DFT results

Ga2AlN3 (P63mc) was studied in PBEsol, where its V/N equals 11 Å3/atom.

W₃MoSe₈ (Pmm2) ((010) in-plane biaxial strain of +3%) was studied in PET-OMAD-S+D3(BJ) (machine-learned potential), where its V/N equals 20 Å3/atom.

La₅Pb₃ (P6₃/mcm) was studied in PBE, where its V/N equals 36 Å3/atom.

PdCoOTe (R3m) was studied in PBEsol, where its V/N equals 16 Å3/atom.

In₄AlSb₅ (R3m) was studied in LDA, where its V/N equals 33 Å3/atom.

Within PBE, cubic PbVO₃ (Pm3̄m) is found to have a V/N of 12 Å3/atom. In the lab, PbVO3 (P4mm) shows a volume of 13.49 Å³/atom (293 K, diffraction).

Ba₈NBi₄F (C2/m) (-0.5% [001] uniaxial strain) was studied in AM05, where its V/N equals 38 Å3/atom.

Within LDA, AgCuS (Cmcm) (at 10 GPa) is found to have a V/N of 14 Å3/atom. Experimentally, AgCuS (Cmcm) at ambient pressure has a volume of 18.00 Å³/atom (diffraction).

LiGaGe (P6₃mc) ((0001) in-plane biaxial strain of -2%) was studied in AM05, where its V/N equals 17 Å3/atom. When unstrained LiGaGe (P63mc) is measured, the volume is 17.07 Å³/atom (diffraction).

Ta₂W₄CN₅ (P3m1) was studied in r²SCAN, where its V/N equals 10 Å3/atom.

Within MACE-MPA-0 (machine-learned potential), Au2TiMoO6 (P4/mmm) is found to have a V/N of 12 Å3/atom.

Within r²SCAN, HgRuP2 (R3m) (at 6 GPa) is found to have a V/N of 20 Å3/atom.

Within LDA, Ge₃Si₃N₈ (R3) ((0001) in-plane biaxial strain of +0.8%) is found to have a V/N of 10 Å3/atom.

Sn₂PbSi (Pmm2) (+2.25% [010] uniaxial strain) was studied in PET-OMAD-S (machine-learned potential), where its V/N equals 32 Å3/atom.

GeBi4Te7 (P-3m1) was studied in r2SCAN+rVV10, where its V/N equals 33 Å3/atom.

Within PBEsol, Fe₂CoNi₅ (Pmmm) ((100) in-plane biaxial strain of -1.6%) is found to have a V/N of 10 Å3/atom.